Computed values

IrLiS2 in Fd-3m by r2SCAN → total magnetic moment per atom 0.00 μB per atom
AsP2Sb in Cm by r2SCAN+rVV10 with independent particles and HSE06's gap, at long wavelengths → long-wavelength birefringence in the independent-particle approximation 0.312, n(0) (IPA) 4.12
Ca2InS2I3 in C2/m by r2SCAN+rVV10 → atomic volume 34.2 Å³/atom
Co3SnN in Pm-3m by r2SCAN → ρ_calc 9.03 g cm⁻³, energy relative to the most stable decomposition products 115 meV atom⁻¹, atomization energy per atom 4.33 eV atom⁻¹, DOS at the Fermi level 0.56 per eV per atom
AuCsK in Pnma, wavelength: 633, thickness: 10 by r2SCAN → smallest principal plasma frequency ħω_p 1.91 eV, width of the transparency window above the lowest plasmon 0.00 eV, R(633 nm) 49 %, Q_LSP (−ε′/ε″) at 633 nm 0.70, CIE 1976 lightness (L*) 65, a* (redness/greenness) 15
perovskite magnesium metagermanate in Pnma by r2SCAN → computed electronic band gap 3.94 eV [experiment: MgGeO3 (Pbca): optical gap = 5.68 eV (polycrystal, 295 K, diffuse reflectance)]
ilmenite-type magnesium metastannate in R-3 by r2SCAN → ρ_calc 5.62 g cm⁻³, energy relative to the most stable decomposition products 9 meV atom⁻¹, atomization energy per atom 5.01 eV atom⁻¹
potassium dichloroiodate(I) in Pnma by HSE06 → computed electronic band gap 3.33 eV
AuGeSc in P63mc by r2SCAN+rVV10 → total magnetic moment per atom 0.00 μB per atom
ZnSb2 in P42/mnm by HSE06 → computed lowest direct bandgap 1.00 eV
CNaO2Ti2 in P-3m1 by r2SCAN → intrinsic (phonon-limited) resistivity along the easy transport direction at 300 K 19.12 uOhm cm, ρ_max/ρ_min over crystal directions 77.84, phonon-limited resistivity at 77 K from the Ziman formula (r2SCAN) 1.39 uOhm cm, temperature coefficient of the phonon-limited resistivity at 300 K in r2SCAN 0.473 % per K, Drude momentum relaxation time at T = 300 K calculated with r²SCAN 10.7 fs, Drude plasma frequency calculated with r2SCAN 4.00 eV
BaGeN2 in Cmce by r2SCAN → ρ_calc 5.96 g cm⁻³, energy relative to the most stable decomposition products -88 meV atom⁻¹, atomization energy per atom 4.56 eV atom⁻¹
C2HfTa in R-3m by phonons alone in PBEsol, at 300 K → electron λ_mfp(300 K) 7.3 nm
Sb2O3 in Pnma by r2SCAN → conduction-band effective mass 0.97 mₑ
Ca3O12Si3Tb2 in Ia-3d by r2SCAN → low-frequency dielectric constant 12.6
Ge2MgO8Sr3 in P21/c by r2SCAN → computed electronic band gap 4.54 eV